Task: estimate the hybrid DFT (HSE06) result for MgAg₂SiSe₄ (Pmn2₁, No. 31) (remark: without LO-TO splitting).
Answer: ω_max(Γ) 437 cm^-1

Task: estimate the DFT-PBEsol result for the gallium aluminum antimonide GaAl₆Sb₇ (R3m, No. 160) (remark: without LO-TO splitting).
Answer: ω_max(Γ) 327 cm^-1

Q: What does MS1 give for the barium strontium copper oxide BaSrCu₃O₅ (Amm2, No. 38) (under biaxial strain of -3% in the (001) plane, other dimensions fixed)?
A: The D(E) averaged from about 0.2 eV below to about 0.2 eV above E_F is 0.304 states/eV per atom.

Q: What does hybrid DFT (HSE06) give for Cu₂Ge₃S₂Se₃ (R3m, No. 160) (0.5 GPa)?
A: The atomic volume is 19 A^3/atom.

Task: estimate the hybrid DFT (HSE06) result for Li₃Ti₃Ir₃SnSi₂ (Imm2, No. 44).
Answer: atomic volume 14 A^3/atom

Q: What does DFT-PBEsol give for intermetallic NiZnAl (P4₂/mmc, No. 131)?
A: The bulk modulus is 120 GPa.

Task: estimate the TPSSh result for Cd4ZnTe5 (R3m).
Answer: computed lowest direct band-gap energy E_dir 1.457 eV
Measurements on Cd4ZnTe5 (alloy, F-43m) find a band gap of 1.57 eV (300 K, optical transmission cut-on).

Q: What does r²SCAN+SOC give for the gallium indium antimonide Ga₂InSb₂ (P3̄m1, No. 164)?
A: The ΔH_f is 0.0 eV/atom.

Task: estimate the rigid-ion Morse (force field) result for ordered Sn₀.₅Si₀.₅O₂ (Cmmm, No. 65) (applied [001]–[010] shear of +1.5%).
Answer: energy difference ΔE with respect to the unstrained lattice 0.261 meV per atom and shear stress τ 0.599 GPa

Task: estimate the GW (G₀W₀@r²SCAN) result for YAgTiS4 (Imma).
Answer: computed bandgap 0.9 eV

Task: estimate the MACE-MPA-0 (machine-learned potential) result for In₂Ga₃P₃S₃ (Pmm2, No. 25).
Answer: atomic volume 24 A^3/atom

Q: What does DFT (r2SCAN) give for ordered Zr₀.₂₅Ti₀.₇₅ (Cmcm, No. 63)?
A: The D(E) averaged from about 0.2 eV below to about 0.2 eV above E_F is 1.029 states/eV per atom.

Task: estimate the DFT (r2SCAN) result for InGa₄PBi₄ (R3m, No. 160).
Answer: D(E) averaged from about 0.2 eV below to about 0.2 eV above E_F 0.110 states/eV per atom

Q: What does r²SCAN+rVV10 give for the tin indium selenide SnIn₂Se₄ (R3̄m, No. 166)?
A: The atomic volume is 26 A^3/atom.

Q: What does AM05 give for the cadmium mercury zinc telluride CdHgZn₂Te₄ (P4̄2m, No. 111)?
A: The atomic volume is 31 A^3/atom.

Q: What does HSE12s+SOC give for the titanium selenide Ti₂Se (P4/nmm, No. 129)?
A: The computed bandgap is 0.0 eV.

Q: What does SevenNet-l3i5 (machine-learned potential) give for BaZrAs₂O₈ (P3̄m1, No. 164) (remark: without LO-TO splitting)?
A: The ω_max(Γ) is 940 cm^-1.

Task: estimate the SCAN result for BeGePAs (I2₁2₁2₁, No. 24) (in the unit cell of BeSnPAs).
Answer: computed lowest direct band-gap energy E_dir 1.444 eV

Task: estimate the PET-OMAD-S (machine-learned potential) result for ordered PbS₀.₈Te₀.₂ (C2/m, No. 12).
Answer: lowest ω_opt(Γ) (< 0 if imaginary) 36.36 cm^-1

Q: What does DFT-PBEsol give for intermetallic Mg₃Au₂Ag (P4/mmm, No. 123)?
A: The D(E) averaged from about 0.2 eV below to about 0.2 eV above E_F is 0.286 states/eV per atom, the isotropic shear modulus μ (Hill approximation) is 34.11 GPa, the E_VRH is 90.24 GPa, the c11 is 106.0 GPa, the c12 is 75.16 GPa and the c13 is 74.72 GPa.

Task: estimate the hybrid DFT (HSE06) result for intermetallic AuIn (P6₃/mmc, No. 194).
Answer: D(E) averaged from about 0.2 eV below to about 0.2 eV above E_F 0.369 states/eV per atom and mean Fermi velocity ⟨v_F⟩ 11.76 10⁵ m/s

Task: estimate the DFT-PBEsol result for NiAs-type NbS (-1.5% (101̄0) biaxial strain).
Answer: D(E) averaged from about 0.2 eV below to about 0.2 eV above E_F 0.614 states/eV per atom, mean Fermi velocity ⟨v_F⟩ 5.424 10⁵ m/s, energy difference ΔE with respect to the unstrained lattice 6.025 meV per atom and average of the two in-plane principal stresses (tension taken as positive) -4.721 GPa

Q: What does r²SCAN+SOC give for the molybdenum vanadium nitride MoVN (P3m1, No. 156)?
A: The ΔH_f is -0.6 eV/atom.

Task: estimate the DFT-PBEsol result for Hf3Zn2Ga (P4/mmm).
Answer: D(E) averaged from about 0.2 eV below to about 0.2 eV above E_F 0.690 states/eV per atom, polarization-averaged intraband plasma energy 4.173 eV, basal-plane Drude plasma energy ħω_p 4.590 eV, Drude plasma energy ħω_p along the c axis 3.178 eV, orientationally averaged ρλ figure of merit 12.54 10⁻¹⁶ Ω m² and basal-plane ρλ 10.09 10⁻¹⁶ Ω m²